{"compound": "LiInBr2I2", "space_group": "P2/m", "system": "+2% isotropic strain within the (100) plane", "method": "PBE+D3(BJ)", "longest I bond length in the first coordination shell [Å]": 2.967, "strain perpendicular to the (100) plane [%]": -1.079}
{"compound": "cubic BaSnO3", "space_group": "Pm-3m", "system": "-2.4% biaxial strain in the (110) plane", "method": "PET-OMAD-S (machine-learned potential)", "E_strain [meV atom⁻¹]": 16.49, "average of the two in-plane principal stresses (tension taken as positive) [GPa]": -8.165}
{"compound": "NaTlMnO2", "space_group": "P21/c", "method": "DFT (r2SCAN)", "largest on-site spin moment [μ_B]": 4.360}
{"compound": "NbW3", "space_group": "R-3m", "method": "DFT-PBE", "density of states within about 0.4 eV of the Fermi energy [states/eV per atom]": 1.065}
{"compound": "Al2AsSb", "space_group": "P-4m2", "method": "PBE+D3(BJ)", "mean atomic volume [Å³/atom]": 25.8}
{"compound": "θ-alumina", "space_group": "C2/m", "system": "+1.5% isotropic strain within the (001) plane", "expt.": "Al2O3 (C2/m): a = 11.795, b = 2.91, c = 5.621 Å (powder, diffraction structure refinement, on the paper's own axes); unstrained Al2O3 (θ, C2/m): density = 3.56 g/cm³ (293 K)", "method": "DFT-PBE", "lattice parameter a [Å]": 12.11, "b [Å]": 2.985, "lattice constant c [Å]": 5.636, "crystal density [g/cc]": 3.429, "average nearest-neighbor distance [Å]": 1.809, "shortest bond length from O to its first coordination sphere [Å]": 1.772}
{"compound": "CuZnCr4O8", "space_group": "I-4m2", "system": "+3.6% isotropic strain within the (100) plane", "method": "DFT-PBEsol", "net magnetization [μB per atom]": 0.02}
{"compound": "Al6PAs5", "space_group": "P3m1", "method": "GFN1-xTB (tight binding)", "mean atomic volume [Å³/atom]": 21.6}
{"compound": "Cd2Sn2AsP3", "space_group": "Pc", "method": "DFT-PBEsol", "remark": "doubtful: it includes the strain energy of another functional's geometry", "formation enthalpy [eV per atom]": -0.05}
{"compound": "IrNi7Ge2Si6", "space_group": "Pm", "method": "DFT (r2SCAN)", "mean atomic volume [Å³/atom]": 12.6}
{"compound": "CsSnI2Br perovskite", "space_group": "P4/mmm", "method": "SCAN", "mean atomic volume [Å³/atom]": 45.1}
{"compound": "TaVN2", "space_group": "Pmm2", "system": "under uniaxial strain of -3% in the [100] direction", "method": "DFT-PBE", "remark": "without LO-TO splitting", "highest optical phonon frequency at Γ [cm⁻¹]": 633}